Computed values

At the PBEsol level, Zr2SnN in R-3m shows a cell volume per atom of 17.0 Å³ per atom.
Measurements on BAs (F-43m) find a volume of 13.63 Å³/atom (diffraction). According to HSE06, zinc-blende BAs has a cell volume per atom of 13.6 Å³ per atom.
At the PBEsol level, RuIrGa2 in P4/mmm shows a cell volume per atom of 13.5 Å³ per atom.
At the TM level, Ru2Ni in P-3m1 (+1.6% biaxial strain parallel to (0001)) shows a cell volume per atom of 13.0 Å³ per atom.
Measurements on BaZnOS (Cmcm) find a volume of 19.47 Å³/atom (240 K, diffraction). According to r2SCAN, BaZnOS in P63mc has a cell volume per atom of 21.5 Å³ per atom.
According to PET-MAD-S 1.6 (machine-learned potential), NaGeCl3 in R3c has a cell volume per atom of 30.2 Å³ per atom.
At the HSE06 level, TaNbAsP in Imm2 shows a cell volume per atom of 16.4 Å³ per atom.
According to SevenNet-l3i5 (machine-learned potential), PbTiAlSnO6 in Pm has a cell volume per atom of 13.0 Å³ per atom.
At the r2SCAN level, Cd3ZnTe4 in R3m shows a cell volume per atom of 33.5 Å³ per atom.
At the r2SCAN level, CoNiCuSn in Pmmm shows a cell volume per atom of 12.8 Å³ per atom.
At the SevenNet-0 (machine-learned potential) level, Ca2Pb3O8 in C2/m shows a cell volume per atom of 15.9 Å³ per atom.
At the PBEsol0+SOC level, Cd4HgSe5 in R3m (at 4 GPa) shows a cell volume per atom of 26.2 Å³ per atom.
At the r2SCAN level, AlInGaBAs4 in Pm shows a cell volume per atom of 21.6 Å³ per atom.
According to MS-B86bl, Sr2Pd3In in R-3m has a cell volume per atom of 22.1 Å³ per atom.
At the PBEsol level, NaLi3Se2 in P-4m2 shows a cell volume per atom of 19.7 Å³ per atom.
At the PET-OMAD-S (machine-learned potential) level, BaCaSn2Te4 in P2/m shows a cell volume per atom of 34.3 Å³ per atom.